Computed values

[vdW-DF2] CsCu5Se3 in Pmma, (100) surface, 5.0 Å film: EA = 4.21 eV
[HSE] SrPd₅Bi₂, thin (001)-oriented layer, roughly 12 angstroms thick, using the ordered phase's crystallographic axes, outermost bismuth atoms replaced by antimony: WF = 4.84 eV
[r²SCAN] BaCaGa in P4/nmm, neutral O interstitial, 24 atoms/cell: largest host-atom relaxation distance = 0.179 Å
[B3LYP] ilmenite-type LiNbO3 in R-3: calculated maximum gap around the Fermi energy = 5.804 eV, calculated HOMO-LUMO energy gap ΔEHL = 5.804 eV; vs experiment: LiNbO3 (ferroelectric, congruent, R3c): optical gap 3.94 eV (UV-VIS absorption)
[HSE] In₅P₃As₂ in C2: calculated energy band gap = 0.96 eV; vs experiment: In5P3As2 (alloy, F-43m): band gap 0.93 eV (film, 4 K, photoluminescence)
[rev-vdW-DF2] CaNbPd₆ in P4/mmm, substitutional Mg impurity at the Ca site, 1 of 4 replaced: density of states within about 0.4 eV of the Fermi energy = 0.486 states/eV per atom
[GGA-PBEsol] CsPbI3 in Cmcm: formation energy = -1.19 eV/atom; vs experiment: CsPbI3 (Pnma): formation enthalpy -538.9 kJ/mol (solution calorimetry in DMSO)
[HSE] IrNi in R-3m: calculated energy band gap = 0.00 eV
[HSE] Al₅P₄Sb(010) surface in Cm, 7.9 Å thin film: surface energy per unit area = 0.83 J/m²
[r²SCAN] IrCuAl2 in Fm-3m, Zn substituting for Al, 1 in 16: cell length a = 5.971 Å, average distance from the dopant site to its 8 nearest neighbors = 2.597 Å, volume change per atom = -0.014 %
[AM05] orthorhombic AgCNS in Pnnm, substitutional Te impurity at the Ag site, 1 of 8 replaced (remark: doubtful: it includes the strain energy of another functional's geometry): substitutional energy = 1.38 eV
[HSE12s] Au₂Ag₇ in P3̄1m, substitutional In impurity at the Ag site (next to 10 Ag and 2 Au), 1 of 21 replaced (remark: doubtful): density of states within about 0.4 eV of the Fermi energy = 0.280 states/eV per atom
[r²SCAN] Sc2BiO in P4/nmm: formation energy = -2.02 eV/atom
[LDA] LiTlSe₂(110) surface in I4̄2d, 10.5 Å thin film (remark: doubtful: it includes the strain energy of another functional's geometry): surface energy per unit area = 0.48 J/m²
[r2SCAN+D3(BJ)-ATM] YScGe₂(010) surface in Pmc2₁, 11.1 Å thin film: WF = 3.49 eV
[r²SCAN] B1 neodymium nitride(110) surface, 3.5 Å thin film: ionization energy = 2.15 eV
[r²SCAN] RbO2F2 in C2/m, (010) surface, 4.4 Å film (remark: doubtful: the cells may differ in a second way, such as a distortion that only some of them made, so their differences needn't come from the stated change): WF = 5.88 eV
[HSE03] ScNi₂P₂(100) surface in I4/mmm, 7.4 Å thin film: calculated energy band gap = 0.00 eV
[r2SCAN+rVV10] Sc₃AsS₂ in Immm, neutral native As interstitial, 30-atom simulation cell, with respect to the elemental phases: defect formation energy = 3.99 eV
[HISS] Zr₃SSe₄Te in P3m1, substitutional P impurity at the S site, 1 of 4 replaced (remark: doubtful: the average over energy may be far from the value at the Fermi level itself, and can even change the other way): density of states within about 0.4 eV of the Fermi energy = 0.062 states/eV per atom
[r²SCAN] TiGaO₃ in R3c: mass per unit volume = 5.359 g/cc, mean nearest-neighbour distance = 1.946 Å, cell length a = 5.091 Å, cell parameter along the c axis = 13.71 Å, mean nearest-neighbour (NN) distance of gallium for a coordination number of 6 = 2.029 Å, mean nearest-neighbour (NN) distance of titanium for a coordination number of 6 = 2.050 Å
[r2SCAN+D3(BJ)-ATM+SOC] IrN2 in P21/c, Ta substituting for Ir, 1 in 12: substitutional energy = -2.12 eV
[r²SCAN] Pb₄SnSSe₄ in R3m: cell length a = 4.316 Å, cell parameter along the c axis = 52.90 Å
[HSE] La₄SbAs₂Te in P2/m, neutral Sb monovacancy, 32-atom simulation cell, with respect to the elemental phases (remark: doubtful: it includes the strain energy of another functional's geometry): defect formation energy = 3.52 eV